{"formula": "orthorhombic Sc-Ir-Al compound Sc2Ir2Al", "sg": "#71", "xc": "GGA-PBEsol", "remark": "without LO-TO splitting", "highest zone-center phonon frequency [cm-1]": 398}
{"formula": "hexagonal WMo3Se8 (tungsten molybdenum selenide)", "sg": "#187", "case": "(0001) in-plane biaxial strain of -3%, no out-of-plane cell relaxation", "xc": "GW (G₀W₀@r2SCAN)", "calculated band gap [eV]": 1.3}
{"formula": "HfS2", "sg": "P42/nmc", "xc": "TASK", "mean electron effective mass [m_e]": 0.51}
{"formula": "monoclinic ZrS2 (zirconium disulphide)", "sg": "#11", "case": "same crystal lattice as CmS2", "xc": "HSE06", "calculated band gap [eV]": 0.0, "observed": "unstrained ZrS2 (phase not stated): band gap = 1.68 eV (single crystal, 298 K, indirect, E perpendicular to c, optical transmission)"}
{"formula": "trigonal CaGe2S3", "sg": "#164", "xc": "r2SCAN+SOC", "mean electron effective mass [m_e]": 0.26}
{"formula": "ErPdO2", "sg": "R-3m", "xc": "PBEsol+DMFT", "remark": "4f levels left out", "calculated band gap [eV]": 0.0}
{"formula": "trigonal PbCd2Te3 (lead cadmium telluride)", "sg": "#156", "xc": "HSE06", "formation energy [eV/atom]": -0.5}
{"formula": "cubic Ni-Cu-Sn compound Ni2CuSn", "sg": "#225", "case": "pressure: 4 GPa", "xc": "rSCAN", "volume [Å³/atom]": 13, "observed": "Ni2CuSn (Fm-3m) at ambient pressure: volume = 13.05 Å³/atom (diffraction)"}